First-principles data

Calculations on WO3 (Pbcm) with r2SCAN yield a lattice thermal conductivity in its best direction at 300 K by the Boltzmann equation in r2SCAN of 10.16 W/(m K).
Calculations on Ba2MoO5 (P4mm) with a fit to the RPA's screening (on r²SCAN's bands) yield an inverse range of the screening of 1.34 Å⁻¹.
Calculations on half-Heusler titanium cobalt antimonide (F-43m, No. 216) (carriers: holes) with PBEsol, with the gap widened to HSE06's yield an electronic permittivity with the gap widened to HSE06's of 18.3 and a static permittivity with the gap widened to HSE06's of 30.1.
With r2SCAN, we obtain for Cs3SrSiS4Br (P21/c) a density of 3.51 g/cm³, an energy above competing phases of 17 meV/atom and a cohesive energy of 3.85 eV/atom.
With r2SCAN, we obtain for MoN (P-6m2) a volume of 10.0 Å³/atom. Measurements on MoN (P63mc) find a volume of 10.01 Å³/atom (diffraction).
Calculations on BeSnP2 (Pna2_1, No. 33) with r2SCAN yield a calculated least direct gap of 1.19 eV.
With r2SCAN, we obtain for gallium vanadate (GaVO4) (P-1, No. 2) a bulk modulus of 104 GPa.
With r2SCAN, we obtain for Hf3Ag (Pm-3m) a density of 12.96 g/cm³, an energy above competing phases of 221 meV/atom, a cohesive energy of 5.35 eV/atom and a states at Fermi level of 1.70 per eV per atom.
Calculations on hafnon (hafnium orthosilicate) (temperature: 300) with r2SCAN yield a lattice thermal conductivity along c at 300 K by the Boltzmann equation in r2SCAN of 21.63 W/(m K). As measured, it has a thermal conductivity of 13.3 W/(m K) (polycrystal, 97.6% dense, 303 K, laser flash and hot disk).
Calculations on FeV2O6 (C2/c, No. 15) (temperature: 300) with Boltzmann equation in r²SCAN+U yield a mean width of the phonons, as a share of their frequency, at 300 K by the Boltzmann equation in r2SCAN+U of 7.70 % and a share of the lattice thermal conductivity that is tunnelling between modes at 300 K by the Boltzmann equation in r2SCAN+U of 50.03 %.
Calculations on mercury(II) oxide (HgO) (P3_221, No. 154) with DD-r²SCANH with spin-orbit coupling yield an excess of the least direct gap over the band gap by DD-r2SCANH of 0.19 eV.
With r2SCAN, we obtain for CsRb5BaSi8O20 (Pm) a volume of 16.8 Å³/atom.